B2CSe [I-42d] by mBEEF => formation energy 0.0 eV per atom
Nb5Sn [Cmmm] by DFT (PBEsol) => formation energy -0.1 eV per atom
AgCd2GaSe4 [Cm] by BLYP => volume 30 Å³ per atom
MgO [R3m] by DFT (PBEsol) => volume 12 Å³ per atom; vs observed: MgO (Fm-3m): volume 9.33 Å³/atom (298 K, diffraction)
CsKSeF6 [P312] by SevenNet-l3i5 (machine-learned potential) => formation energy -2.3 eV per atom
Sr3Rh7Cu2 [R-3m] by DFT (PBEsol) => density of states within about 0.4 eV of the Fermi level 1.185 states/eV per atom, shear modulus (Hill average) 49.50 GPa, Young's modulus (Hill average) 132.3 GPa, elastic constant C11 198.9 GPa, elastic constant C12 111.9 GPa, elastic constant C13 92.19 GPa
SrNbSb2 [R-3m] by hybrid DFT (HSE06) => density of states within about 0.2 eV of the Fermi level 0.518 states/eV per atom
RbKSc2P2O [I4mm] by DFT (PBEsol) => formation energy -1.5 eV per atom